| Compound | Space group | Case | Functional | Remark | Result | experimental value |
|---|---|---|---|---|---|---|
| ordered Mg0.5Cd0.5PtIn | P-4m2 | under biaxial strain of +2% in the (001) plane | DFT-HSE06 | - | theoretical E_g 0.00 eV | - |
| Sn3Ge6Si | R3m | - | DFT-HSE06 | - | formation enthalpy 0.07 eV per atom | - |
| Ca2AlCoO5 | P1 | - | DFT-HSE06 | not the ground state | highest spin magnetic moment among all atomic sites 2.954 Bohr magnetons | - |
| ordered Hg0.2Mg0.8Se0.8Te0.2 | Imm2 | - | DFT-HSE06 | - | theoretical smallest valence-to-conduction band gap at the same k-point 2.118 eV | - |
| ordered In0.25Al0.75Sb | Pmm2 | uniaxial strain ∥ [100]: +0.8% | DFT-r2SCAN | - | lattice parameter along the a axis 4.468 Å; lattice parameter b 8.868 Å; cell parameter along the c axis 6.237 Å; theoretical density 4.589 g/cm3; average distance from each atom to its closest neighbor 2.692 Å; minimum first-shell distance around Al 2.667 Å | - |
| wurtzite HgSe | - | - | DFT-PBEsol | - | formation enthalpy -0.20 eV per atom | HgSe (α, F-43m): formation enthalpy = -57 kJ/mol (298.15 K, third-law evaluation, uncertainty 20, torsion-effusion vapour pressure) |
| LaO4Ta | P4/nbm | - | DFT-PBEsol | - | volume per atom 13.6 Å^3/atom | LaO4Ta (Cmc21): volume = 13.63 Å³/atom (diffraction) |
| ordered AgAlSe1.5S0.5 | C2 | - | optPBE-vdW | doubtful | harmonic mean of the directional hole effective masses 0.478 m₀ | - |
| CsCl-type FeSi | - | under biaxial strain of +1% in the (001) plane | DFT-HSE06 | without LO-TO splitting | highest-frequency Γ mode without LO–TO splitting 313 cm⁻¹ | unstrained FeSi (cubic B20, P213): highest zone-centre phonon = 454 cm⁻¹ (single crystal, 4 K, far-infrared reflectivity) |
| BaCd2O3 | P-3m1 | - | DD-r²SCANH | - | theoretical E_g 2.57 eV | - |
| AuBiO4 | I-4 | - | DFT-HSE06 | - | theoretical E_g 1.84 eV | - |
| IrSbTe | Pca2_1 | - | DFT (LDA) | doubtful: it includes the strain energy of another functional's geometry | formation enthalpy -0.44 eV per atom | - |
| NaLiAgP | F-43m | - | DFT-PBEsol | - | longitudinal sound velocity v_l (polycrystalline) 4.405 km s⁻¹; transverse sound velocity v_t of the polycrystalline aggregate 2.199 km s⁻¹; Debye temperature derived from elastic moduli 291.9 K | - |
| BaO | F-43m | - | DFT-PBEsol | without LO-TO splitting | highest-frequency Γ mode without LO–TO splitting 270 cm⁻¹ | BaO (Fm-3m): highest zone-centre phonon = 146 cm⁻¹ (infrared TO mode) |
| Sn3S2Se4 | Cm | +1% biaxial strain in the (001) plane | DD-r²SCANH | - | theoretical smallest valence-to-conduction band gap at the same k-point 1.722 eV | - |
| Cu2Ga3 | P-3m1 | in the Cu2Al3 lattice | r²SCAN+SOC | - | mean density of states in a window of roughly ±0.2 eV centred on E_F 0.336 states/eV per atom | - |
| Fe3GaIr4 | P4/mmm | - | DFT-PBEsol | - | wavenumber of the lowest-lying optical phonon at the Brillouin zone centre (negative if imaginary) 75.58 cm⁻¹ | - |
| C2CsKPd | P3m1 | - | vdW-DF-C09 | - | bulk modulus B_0 41 GPa | - |
| Au2Bi2O2SSe | P4mm | - | rVV10 | - | formation enthalpy -0.60 eV per atom | - |
| Al2CuNi | I-4m2 | - | PBEsol+DMFT | - | theoretical E_g 0.00 eV | - |
| BGaP2 | P3m1 | under biaxial strain of +0.8% in the (10-10) plane | PBEsol on HSE06 bands + SOC | - | isotropically averaged electron mobility μ_e at 300 K 703.4 cm²/(V s); average electron mobility μ_e parallel to the strain plane at 300 K 878.5 cm²/(V s); p-type carrier mobility at 300 K (orientational average) 714.0 cm²/(V s); mean mobility of holes parallel to the strained plane at 300 K 433.8 cm²/(V s); component of the hole mobility tensor normal to the strained plane at 300 K 1275 cm²/(V s) | - |
| TaWMo2As4 | Amm2 | - | TPSS | doubtful: it includes the strain energy of another functional's geometry | formation enthalpy -0.21 eV per atom | - |
| Sn2CSi | R3m | - | PET-OMAD-S (machine-learned potential) | - | formation enthalpy 0.50 eV per atom | - |
| Br4I2K2Te | I4/m | under biaxial strain of +1.5% in the (001) plane | DFT-PBEsol | without LO-TO splitting | highest-frequency Γ mode without LO–TO splitting 181 cm⁻¹ | - |
| InGa2P3 | C222 | - | PET-MAD-S 1.6+D3(BJ) (machine-learned potential) | - | formation enthalpy -0.44 eV per atom | - |
| LiAgCaPbBr6 | R3 | - | DFT-PBEsol | - | volume per atom 28.7 Å^3/atom | - |
| MgZrIrIn | F-43m | +1.5% uniaxial strain along [110] | PET-OMat-S (machine-learned potential) | - | volume per atom 18.3 Å^3/atom | - |
| GaOY3 | Pm-3m | - | HISS | without LO-TO splitting | highest-frequency Γ mode without LO–TO splitting 437 cm⁻¹ | - |
| CaPd3Sc2 | P4/mmm | in the CaSc2Ni3 lattice | DFT-r2SCAN | - | mean density of states in a window of roughly ±0.2 eV centred on E_F 0.521 states/eV per atom | - |
| AsNiS | Pmn2_1 | - | DFT-r2SCAN | without LO-TO splitting | highest-frequency Γ mode without LO–TO splitting 347 cm⁻¹ | - |
| Ag2HgPbSTe3 | Cm | - | DFT (LDA) | - | theoretical E_g 0.00 eV | - |
| AlIrPtSc | F-43m | - | PET-MAD-S 1.6 (machine-learned potential) | doubtful: the cell is unstable against strain in DFT | elastic constant C11 137.6 GPa; elastic constant C12 201.8 GPa; elastic constant C44 74.83 GPa | - |